Computed values

r²SCAN run on Ba5Bi3O in Pnma finished: modulus of elasticity in shear = 12 GPa, modulus of elasticity = 32 GPa
LDA run on ZrGe2O6 in P-31m finished: magnetic moment per atom = 0.00 μ_B/atom
HSE06+D3 run on CaMg7In8Se16S4 in P3m1 finished: magnetic moment per atom = 0.00 μ_B/atom
r²SCAN+U run on double perovskite Ca2NiWO6, neutral vacant Ni site, Ni-rich finished: ΔEf = 4.60 eV
HSE06 run on Cu2BeSiTe4 in I-42m finished: calculated lowest direct bandgap = 1.06 eV, calculated energy gap including spin-orbit interaction = 0.60 eV
G0W0@r²SCAN run on InTa7O19 in P-6c2, start: r²SCAN finished: minimum direct G0W0 band gap (r2SCAN starting point) = 3.94 eV, lowest direct bandgap relative to the fundamental bandgap (one-shot GW from r2SCAN) = 0.00 eV
RPBE run on Sr8Bi5As in I-4 (remark: relaxed again to a volume 8% larger than its try's) finished: E_ads(N) from RPBE = 1.16 eV
r²SCAN run on ZrNiGa in P-62m finished: volume per atom = 15.5 Å³/atom
r²SCAN+D4 run on Li4OI2 in I4/mmm finished: modulus of elasticity in shear = 16 GPa, modulus of elasticity = 39 GPa
r²SCAN run on zirconium(IV) nitride in Pnma finished: E_form = -1.81 eV atom⁻¹
LDA run on Ti5Sn3 in P63/mcm finished: B0 = 124 GPa
PBEsol ΔSCF, scaled to measurement run on Y2ZnS4 in Pnma finished: estimated lowest 4f→5d absorption energy of Ce³⁺ = 2.73 eV
r²SCAN run on Ga2GeO4(OH)2 in Pna21 finished: stabilisation energy of the self-trapped hole relative to the delocalised hole = 0.91 eV, separation between the STH level and the top of the valence band = 2.30 eV
r²SCAN run on Ti3Ta2C4 in C2/m finished: modulus of elasticity in shear = 165 GPa, modulus of elasticity = 400 GPa
HSE06 run on Sr16Sc7GaW8O48 in P-1 finished: magnetic moment per atom = 0.00 μ_B/atom
HSE06 run on rhombohedral perovskite BiAlO3 finished: volume per atom = 11.1 Å³/atom
the study of a defect (r²SCAN+rVV10, against HSE06's band edges, with one trapped carrier's self-interaction removed) run on KAg2NbSe4 in Ama2, Zr replacing Nb finished: defect formation energy (DFE) with EF at the center of the band gap, under defect-favoring growth conditions = 0.47 eV
r²SCAN+rVV10 run on Li9AgCd2 in P-1 finished: equilibrium crystal shape (ECS) elongation = 1.02, Wulff shape flatness = 1.01, Wulff-averaged surface energy = 0.678 J m⁻², formation energy E_f of 5 nm NPs = -0.029 eV atom⁻¹, Wulff crystal sphericity = 0.96
r²SCAN run on Al5As3Se3 in Pmm2 finished: E_form = -0.79 eV atom⁻¹
r²SCAN run on Gd4SiS3 in I4/mmm finished: modulus of elasticity in shear = 56 GPa, modulus of elasticity = 138 GPa
r²SCAN run on TiNb2C2 in R-3m finished: modulus of elasticity in shear = 141 GPa, modulus of elasticity = 353 GPa
RPBE run on CaRhCu in Pnma, (101) surface (remark: on (101), C next to Rh, O to Ca and Cu) finished: E_ads(dissociated CO2, adjacent fragments, RPBE) = -1.64 eV
RPBE run on LaRhIn5 in P4/mmm finished: E_ads(N) from RPBE = -0.33 eV
r²SCAN run on NdMnIrSi2 in P4/nmm finished: E_form = -0.85 eV atom⁻¹
r²SCAN run on UNiIr in Imma finished: ρ = 16.76 g/cc, formation energy with respect to competing phases = -33 meV atom⁻¹, atomization energy per atom = 6.27 eV atom⁻¹, DOS at the Fermi level = 1.08 per eV per atom
r²SCAN run on ErCoGe2 in Cmcm finished: ρ = 8.99 g/cc, formation energy with respect to competing phases = 26 meV atom⁻¹, DOS at the Fermi level = 0.41 per eV per atom
r²SCAN run on Hf4TiN5 in R-3m, (10-17) surface finished: electron work function = 2.80 eV
r²SCAN+rVV10 run on HgGeS in Pmmn, (001) surface (remark: perhaps lowered by a distortion) finished: E_surf = 0.31 J m⁻²
r²SCAN run on Cu2BeSnS4 in I-4 finished: ρ = 4.33 g/cc, formation energy with respect to competing phases = 16 meV atom⁻¹, atomization energy per atom = 3.94 eV atom⁻¹
PBEsol run on ScMo in P4/nmm finished: magnetic moment per atom = 0.00 μ_B/atom
derived from a search for surface states (r²SCAN) run on GaAlN2 in P3m1 (remark: may differ on a face or cut of like energy) finished: surface band gap as a percentage of the bulk gap at the semi-local level = 77 %
r²SCAN run on PrTi6As7O24 in P1 finished: E_form = -2.34 eV atom⁻¹